First-principles data

HfAs in Fm-3m was studied in GGA-PBE, where its N(E) within ~0.2 eV of E_F equals 0.469 states/eV per atom, its avg. Fermi velocity v_F equals 8.138 10⁵ m/s, its Hill-averaged shear modulus G_H equals 59.58 GPa, its Young's modulus E in the Hill approximation equals 154.5 GPa, its C11 equals 314.0 GPa and its C12 equals 33.17 GPa. Within GGA-PBEsol, WRu2Co in #123 is found to have a C13 of 266.1 GPa, a C33 of 470.5 GPa, a C44 of 234.7 GPa, a direction-averaged ω_p of 5.874 eV, an intraband plasma energy for polarisation parallel to the basal plane of 6.015 eV and a ħω_p,c of 5.582 eV. Within GGA-PBE, β-Si3N4 (-1% strain applied along the [1-100] axis) is found to have a hole conductivity effective mass (directional harmonic mean) of 1.029 m_e, an energy relative to the unstrained structure of 1.037 meV/atom and an applied uniaxial stress (σ > 0 for tension) of -3.094 GPa. Within PET-OMat-S (machine-learned potential), La4TiCAs4 in #187 (remark: without LO-TO splitting) is found to have a highest optical phonon frequency at Γ of 416 cm^-1. Within AM05, Mg2ZrGeO6 in #146 is found to have a formation energy per atom of -2.58 eV per atom. Within AM05, YZnSn in #46 is found to have an average volume per atom of 22.1 Å³ per atom. Within LDA, NaNbSeS in #187 (-2.25% strain applied along the [0001] axis) is found to have an average transverse strain of 0.475 %. CaSrTa2O6 in P4/mmm was studied in r²SCAN, where its ρ_calc equals 7.529 g/cm³, its avg. NN distance r_NN equals 2.166 Å, its lattice parameter a equals 4.012 Å, its length of lattice vector c equals 8.023 Å and its avg. NN distance at the Ca site (12 neighbors) equals 2.823 Å. Within GGA-PBE, ordered Mg0.75Zn0.25O in #47 (+2.25% shear, axes [001] and [100]) is found to have a hole conductivity effective mass (directional harmonic mean) of 1.516 m_e, an energy relative to the unstrained structure of 1.054 meV/atom and a τ of 1.541 GPa. A two-dimensional structure of ordered MoS1.5Se0.5 (both in-plane lattice constants changed by +2%) was studied in vdW-DF-cx (remark: doubtful), where its E_vac − E_VBM equals 6.03 eV. Within r²SCAN, LaZn3Si2 in #191 (P63/m symmetry prior to optimization) is found to have a ρ_calc of 5.975 g/cm³, an avg. NN distance r_NN of 2.684 Å, a lattice parameter a of 5.595 Å, a length of lattice vector c of 4.011 Å and a shortest interatomic distance involving Zn of 2.575 Å. Ti3NbSi8 in #21 was studied in LDA, where its average volume per atom equals 13.7 Å³ per atom. Within GGA-PBEsol, In2GaAl2P5 in Cm (+0.75% biaxial strain in the (100) plane) is found to have an average volume per atom of 22.4 Å³ per atom. Within PBE+D3(BJ), SiCO4 in #65 is found to have a lattice parameter a of 6.075 Å, a b of 6.389 Å, a length of lattice vector c of 2.404 Å, a ρ_calc of 3.705 g/cm³, an avg. NN distance r_NN of 1.620 Å and a minimum distance from O to its nearest neighbors of 1.573 Å. ordered Mg0.5Zn0.5Se in #160 was studied in SevenNet-l3i5 (machine-learned potential), where its C44 equals 14.10 GPa. rutile ZnF2 was studied in GGA-PBE, where its electron effective mass m* equals 0.43 m_e. Within LDA, PbSnO2 in #28 (+2% (001) biaxial strain) is found to have an average volume per atom of 18.0 Å³ per atom. Within GGA-PBE, HfZrSe4 in I-4m2 (at 1.5 GPa) is found to have an average volume per atom of 25.9 Å³ per atom. Within GGA-PBE, NbCu in #166 is found to have an average volume per atom of 15.6 Å³ per atom. LaMnO3 in Pm-3m (at 2 GPa) was studied in CHGNet 0.3.0 (machine-learned potential), where its average volume per atom equals 12.1 Å³ per atom. Measurements on LaMnO3 (Pnma) at ambient pressure find a volume of 12.24 Å³/atom (298 K, diffraction). Within rSCAN, SrO2 in #139 (remark: doubtful) is found to have an electron effective mass m* of 0.97 m_e. ordered Hf0.25Zr0.25Ti0.5N in #8 was studied in PET-MAD-S 1.6 (machine-learned potential), where its formation energy per atom equals -1.94 eV per atom. FeCl2 in #136 (-1.6% (001) biaxial strain) was studied in GGA-PBE (remark: not the ground state), where its lattice parameter a equals 5.850 Å, its length of lattice vector c equals 3.630 Å, its ρ_calc equals 3.389 g/cm³, its avg. NN distance r_NN equals 2.452 Å, its minimum distance from Cl to its nearest neighbors equals 2.452 Å and its d_max from Cl to its first coordination shell equals 2.488 Å. Measurements on unstrained FeCl2 (hexagonal, R-3m) find a density of 3.16 g/cm³ (298 K). Within SCAN, ordered In0.2Ga0.8Sb in #8 (remark: doubtful: it includes the strain energy of another functional's geometry) is found to have a formation energy per atom of -0.15 eV per atom.